- orthorhombic Cu₂ZnTiS₂Se₂ (space group Fmm2): PET-OMat-S (machine-learned potential) mean atomic volume 20.8 Å³/atom
- CaLu2Ru (space group P4/mmm), on the lattice of CaY2Ru: DFT (PBEsol) electron-phonon resistivity at 300 K 12.2 μΩ-cm
- monoclinic ordered Sc₀.₅Al₀.₅N (space group C2/m): M05-2X calculated Eg (direct) 6.208 eV
- orthorhombic ordered VGe₀.₂₅Sn₀.₇₅ (space group Amm2): MACE-MPA-0 (machine-learned potential) (remark: without LO-TO splitting) highest phonon wavenumber at q = 0 (without LO–TO splitting) 269 1/cm
- monoclinic ordered WSi₀.₇₅Ge₀.₂₅ (space group C2/m): DFT (PBEsol) (remark: doubtful: it relaxed to a cell whose proportions differ from the given one's by over 8%) electron-phonon resistivity at 300 K 43.6 μΩ-cm
- orthorhombic BaCaIr₂Ge₆ (space group Amm2), at 9 GPa: DFT (PBEsol) (remark: without LO-TO splitting) highest phonon wavenumber at q = 0 (without LO–TO splitting) 287 1/cm
- Zn4SSeTe2 (space group R3m): PET-OMat-S (machine-learned potential) (remark: without LO-TO splitting) highest phonon wavenumber at q = 0 (without LO–TO splitting) 287 1/cm
- CdMgPt2Al (space group I-4m2): hybrid DFT (HSE06) min. optical phonon freq. at Γ (imag. as negative) 71.32 1/cm
- rhombohedral Zr₂SbS (space group R3m), lattice parameters set to Ti₂SbS values: DFT (PBEsol) (ρλ)_ab 10.94 10⁻¹⁶ Ω m², ρ0λ along c 11.62 10⁻¹⁶ Ω m²
- tetragonal Ag₄Zn₂Al (space group I4/mmm): DFT (PBEsol) density of states within about 0.2 eV of the Fermi energy 0.281 states/eV per atom, polycrystalline shear modulus in the Voigt-Reuss-Hill approximation 30.76 GPa, aggregate Young's modulus Y (VRH) 83.78 GPa, single-crystal elastic constant C11 155.6 GPa, single-crystal elastic constant C12 60.75 GPa, single-crystal elastic constant C13 91.76 GPa
- orthorhombic Zn₄SSe₂Te (space group Pmm2): hybrid DFT (HSE06) electron effective mass m* 0.14 m_e
- orthorhombic NH₄At (space group Imm2), -2% biaxial strain parallel to (001): N12 calculated Eg (direct) 3.127 eV
- CdP2 (space group Pna21): M05-2X calculated Eg (direct) 4.336 eV [measured: CdP2 (P43212): band gap = 2.06 eV (single crystal, 300 K)]
- fluorite CaF₂, uniaxial [110] strain of -2%: HSE06+BSE binding energy of the lowest zero-momentum exciton 1.307 eV, first bright exciton energy EX 8.399 eV, refractive index at 589 nm including excitonic effects 1.574 [measured: unstrained CaF2 (Fm-3m): exciton binding energy = 1 eV (single crystal, from exciton peak to conduction band bottom, spectra accuracy about 0.6 eV, X-ray emission/quantum yield spectra); unstrained CaF2 (fluorite, Fm-3m): refractive index = 1.434 (visible light)]
- orthorhombic PNO₂F₆ (space group Cmmm), at 1 GPa: HISS calculated Eg (direct) 6.623 eV
- Ca2PtB (space group R3m): DFT (r2SCAN) (remark: doubtful) average electron speed at the Fermi level 3.763 10⁵ m/s, ρ0λ along c 32.65 10⁻¹⁶ Ω m²